DFT results

Zn8S2Se3Te3 in Pm, -4.5% biaxial strain in the (001) plane, other dimensions held by PBE => mean electron effective mass 0.12 m_e
Na<sub>2</sub>MnRhF<sub>7</sub> in Imma by PBE+U => formation energy -2.62 eV/atom
Mg<sub>3</sub>ZnO<sub>4</sub> in Pm-3m, (001)-plane biaxial strain: +0.8% by PBE => density 4.265 g/cm³, mean distance to the nearest neighbour 2.123 Å, shortest distance from O to its first shell of neighbours 2.123 Å, longest distance from O to its first shell of neighbours 2.153 Å, strain normal to the (001) plane -0.627 %
Sc<sub>3</sub>TiN<sub>4</sub> in Pm-3m by r²SCAN (remark: without LO-TO splitting) => highest zone-center phonon frequency 578 cm-1
Ba<sub>3</sub>HfTi<sub>2</sub>O<sub>9</sub> in P4mm by PBEsol => mean electron effective mass 0.63 m_e
MoCo<sub>2</sub> in Fd-3m by PBE => formation energy 0.03 eV/atom
hexagonal NiTe, (0001)-plane biaxial strain: +1% by PW91 (remark: without LO-TO splitting) => highest zone-center phonon frequency 184 cm-1
Pt<sub>4</sub>GeSi<sub>3</sub> in Pm, -0.5% [010] uniaxial strain by PBEsol => density of states within about 0.2 eV of the Fermi level 0.232 states/eV per atom, energy relative to the unstrained cell 0.118 meV/atom, uniaxial stress, positive in tension -0.640 GPa
Zn<sub>4</sub>S<sub>3</sub>Se in Pm by HSE06+D3(BJ)-ATM => computed band gap 2.95 eV
CuInO<sub>2</sub> in Pna2<sub>1</sub> by LDA => computed smallest direct gap 0.506 eV
CdZn<sub>3</sub>Se<sub>2</sub>Te<sub>2</sub> in P-4m2 by PBE => hole mass (harmonic mean over directions) 0.167 m_e
O3-NaRhO2 in R-3m by r²SCAN => computed smallest direct gap 1.839 eV; vs lab value: band gap = 1.8 eV (298 K, UV-vis diffuse reflectance)
TiTaNbC<sub>3</sub> in P3m1 by LDA => formation energy -0.77 eV/atom
Cu<sub>3</sub>S<sub>4</sub> in Fd-3m by r²SCAN => volume 16.4 Å³/atom
Sn<sub>2</sub>SiGeSe<sub>8</sub>, freestanding sheet, biaxial strain ε<sub>∥</sub> = +1.2% by LDA => ionization energy 5.93 eV
SnGeO<sub>4</sub> in Pmn2<sub>1</sub>, -1% [100] uniaxial strain by PBE0@PBE => computed band gap 3.59 eV
Sc<sub>2</sub>YInO<sub>6</sub> in Cm by PBE (remark: doubtful: it includes the strain energy of another functional's geometry) => formation energy -2.96 eV/atom
LiAgNb<sub>2</sub>O<sub>6</sub> in R3 by WC => volume 12.2 Å³/atom
2H-GaAs by PBEsol => elastic constant C33 152.6 GPa, elastic constant C44 34.45 GPa, Poisson's ratio (Hill average) 0.249, Vickers hardness (empirical estimate) 6.300 GPa, longitudinal speed of sound in a polycrystal 4.852 km/s, transverse speed of sound in a polycrystal 2.806 km/s; vs lab value: GaAs (F-43m): Poisson's ratio = 0.244 (isotropic average of measured elastic constants), Knoop hardness = 750 kgf/mm², or 7.35 GPa (50 g load), transverse speed of sound = 3.35 km/s (300 K); GaAs (cubic, F-43m): longitudinal speed of sound = 5.2 km/s
BaMgHfTiO6 in F-43m by MACE-MPA-0+D3(BJ) (machine-learned potential) => volume 12.9 Å³/atom
KNaPt4S3Se3 in Cm, No. 8, (001)-plane biaxial strain: +1.6%, cell clamped out of plane by PBE (remark: doubtful) => hole mass (harmonic mean over directions) 1.269 m_e
FeTaS<sub>2</sub>Te<sub>2</sub> in P-6m2 by rev-vdW-DF2 => net magnetic moment 0.24 μB/atom
Fe3CoPdNi in P4mm by PBE => net magnetic moment 1.81 μB/atom
Al<sub>3</sub>P<sub>2</sub>As in I-4m2 by PBE => density 2.776 g/cm³, mean distance to the nearest neighbour 2.406 Å, lattice constant a 3.946 Å, lattice constant c 16.73 Å, mean distance from the Al site to its 4 nearest neighbours 2.416 Å
TlI in Fm-3m by AM05 => computed smallest direct gap 2.080 eV; vs lab value: TlI (Cmcm): band gap = 2.79 eV
PtCu<sub>3</sub>Sn<sub>4</sub> in P2/m, (010)-plane biaxial strain: -1% by PBE => longest distance from Sn to its first shell of neighbours 2.777 Å, strain normal to the (010) plane 1.223 %
Ru<sub>3</sub>PtNiSi<sub>5</sub> in P4mm by PBEsol => density of states within about 0.2 eV of the Fermi level 0.256 states/eV per atom
TiO2 in P3221, on the lattice of SnO2 by LAK => hole mass (harmonic mean over directions) 2.095 m_e; vs lab value: unstrained TiO2 (anatase, I41/amd): hole mass = 0.8 m_e
Mo2SeS3, sheet, +2.4% uniaxial strain along a shortest lattice vector, other dimensions held by PBE => hole mass (harmonic mean over directions) 2.563 m_e, energy relative to the unstrained cell 5.950 meV/atom, uniaxial stress, positive in tension 2.744 N/m
MnFe2Pt4Ni5 in Pmmm by SevenNet-l3i5 (machine-learned potential) => lowest optical phonon at the zone centre (negative if imaginary) 61.70 cm⁻¹
In<sub>2</sub>Al<sub>2</sub>O<sub>3</sub>S<sub>3</sub> in R3 by PBE => volume 15.0 Å³/atom
Mn<sub>2</sub>NF in R-3m by r²SCAN (remark: not the ground state; doubtful) => formation energy -1.09 eV/atom